We ran r2SCAN with independent particles and HSE06's gap, where absorption reaches 1 per μm on KInTe2O6 [Pnma] (single point on the r2SCAN geometry) and found that its calculated optical gap E_opt is 4.38 eV.

When Mo2Zr (Fd-3m) is measured, the bulk modulus is 200.4 GPa (C15 Laves, polycrystal, sample with 5% Mo, corrected for porosity, ultrasonic pulse-echo). When cubic Laves phase Mo2Zr is calculated with B3LYP, the B0 is 194 GPa.

Experiment gives InAgO2 (R-3m) a volume of 14.63 Å³/atom (diffraction). When delafossite InAgO2 is calculated with rVV10, the average volume per atom is 15.4 A^3/atom.

We ran HLE17 on SrZrO3 [Pnma] (on the r2SCAN structure) and found that its calculated band-gap energy is 4.09 eV.

We ran r2SCAN+D3 on CaB3O3(OH)5·4H2O [P21/c] and found that its shear modulus (isotropic average) is 14.3 GPa, its polycrystalline Young's modulus E is 37.5 GPa, its effective isotropic Poisson ratio is 0.312, its second-order elastic constant C11 is 58.7 GPa, its second-order elastic constant C12 is 17.9 GPa and its second-order elastic constant C13 is 23.6 GPa.

In the lab, TeO2 (P41212) shows an electronic permittivity of 5.38 (alpha, tetragonal paratellurite, single crystal, along c, 300 K, FT-IR reflectance). When alpha-TeO2 is calculated with HSE06+D3, the ε∞ is 4.84.

Experimentally, NaH (Fm-3m) has a formation enthalpy of -56.3 kJ/mol (rock-salt, 298 K). When rocksalt NaH is calculated with rVV10, the E_form is -0.28 eV/atom.

In the lab, CsSCN (Pnma) shows a formation enthalpy of -50 kcal/mol (298 K, thiocyanate). We ran vdW-DF2 on CsSCN [Pnma] and found that its E_form is -0.62 eV/atom.

We ran revPBE+D3 on Ni3Ta [P21/m] and found that its E_form is -0.38 eV/atom.

In the lab, LiBO2 (P21/c) shows a = 5.853, b = 4.346 Å (monoclinic, infinite BO2 chains, single crystal, P2_1/c setting, single-crystal XRD, on the paper's own axes). When LiBO2 [P21/c] is calculated with revPBE+D3, the a is 5.918 Å, the lattice constant b is 4.381 Å, the unit-cell edge length c is 6.262 Å and the lattice parameter β is 117.51 deg.

Experimentally, RbI (Fm-3m) has a static permittivity of 4.81 (NaCl type). We ran GGA-PBE on NaCl-type RbI and found that its static k value is 5.7.

When Ba0.6Sr0.4TiO3 (alloy, Pm-3m) is measured, the optical gap is 3.1 eV (ceramic, UV-vis absorption). We ran HSE on ordered Ba0.6Sr0.4TiO3 [C2/m] (single point on the r2SCAN geometry) and found that its calculated band-gap energy is 3.26 eV.

In the lab, PbPd3 (Pm-3m) shows a = 4.022 Å (ordered Cu3Au type). We ran r2SCAN+rVV10 on L12 PbPd3 and found that its a is 4.050 Å.

Measurements on TiOBr (Pmmn) find a = 3.487, b = 3.787, c = 8.529 Å (diffraction, on the paper's own axes). When TiOBr [Pmmn] is calculated with r2SCAN0, the a is 3.514 Å, the lattice constant b is 3.763 Å and the unit-cell edge length c is 8.794 Å.

Experimentally, Sn (Fd-3m) has a volume of 34.19 Å³/atom (diffraction). We ran BLYP on alpha-Sn [Fd-3m] and found that its average volume per atom is 39.5 A^3/atom.

In the lab, CsTmZnTe3 (Cmcm) shows a = 4.347, b = 16.712, c = 11.516 Å (153 K, diffraction, on the paper's own axes). When CsTmZnTe3 [Cmcm] is calculated with BEEF-vdW, the a is 4.438 Å, the lattice constant b is 17.385 Å and the unit-cell edge length c is 11.716 Å.

Experimentally, IrNb (P4/mmm) has a = 2.848, c = 3.863 Å (diffraction). We ran GGA-PBE on L10 IrNb and found that its a is 2.872 Å and its unit-cell edge length c is 3.893 Å.

Experimentally, Pd2ZrAl (Fm-3m) has a = 6.394 Å (polycrystal, powder X-ray diffraction). When Heusler Pd2ZrAl [Fm-3m] is calculated with vdW-DF-cx, the a is 6.397 Å.

We ran PBE+U on YVO4 [I41/amd] (remark: the highest polar mode's) and found that its zone-center TO phonon frequency is 788 1/cm.

When Tl4Ta2S11 [P-1] (on the r2SCAN+rVV10 structure) is calculated with DD-r2SCANH with spin-orbit coupling, the calculated direct band gap is 2.42 eV.

We ran BLYP on Mo3Sb7 [Im-3m] and found that its magnetization M is 0.00 μB per atom.

When AlBr3 [P21/c] is calculated with revPBE+D3, the a is 7.429 Å, the lattice constant b is 6.895 Å, the unit-cell edge length c is 10.018 Å and the lattice parameter β is 96.68 deg.

When TaYO4 (P2/c) is measured, the optical gap is 5.1 eV (at an unstated temperature, from absorption and luminescence, on a powder). We ran r2SCAN0 on M'-type TaYO4 and found that its calculated band-gap energy is 6.89 eV.

In experiments on FeBiO3 (R3c), the bulk modulus is 100 GPa (powder, synchrotron XRD in a diamond anvil cell at room temperature). We ran vdW-DF2, Reuss's bound, as under hydrostatic pressure on R-phase FeBiO3 and found that its B0 is 77 GPa.

When NiLuSi3 [Cmmm] is calculated with MS2, the E_form is -0.54 eV/atom.

In experiments on Ti3AlC2 (P63/mmc), the bulk modulus is 156 GPa (MAX phase). We ran rev-vdW-DF2 on Ti3AlC2 [P63/mmc] and found that its B0 is 162 GPa.

In the lab, GaAgS2 (I-42d) shows a band gap of 2.7 eV (300 K, thermal gap). We ran B3LYP on chalcopyrite GaAgS2 (single point on the r2SCAN geometry) and found that its calculated direct band gap is 2.51 eV.

Measurements on RhLaO3 (Pnma) find a band gap of 1.35 eV. When orthorhombic RhLaO3 (single point on the r2SCAN geometry) is calculated with HLE17, the calculated direct band gap is 0.87 eV.

When BiPdGd (F-43m) is measured, the band gap is 0.08 eV (polycrystal, Arrhenius slope of high-temperature resistivity). We ran B3LYP on half-Heusler BiPdGd and found that its calculated direct band gap is 0.38 eV.

In experiments on WB (I41/amd), the volume is 10.27 Å³/atom (diffraction). We ran rVV10 on alpha-WB [I41/amd] and found that its average volume per atom is 10.6 A^3/atom.

As measured, GaAgO2 (R-3m) has a bulk modulus of 172 GPa (delafossite, powder, high-pressure X-ray diffraction). We ran optB88-vdW on α-GaAgO2 [R-3m] and found that its B0 is 143 GPa.

As measured, SnPd3 (Pm-3m) has a volume of 15.71 Å³/atom (diffraction). When L12 SnPd3 [Pm-3m] is calculated with r²SCAN, the average volume per atom is 16.0 A^3/atom.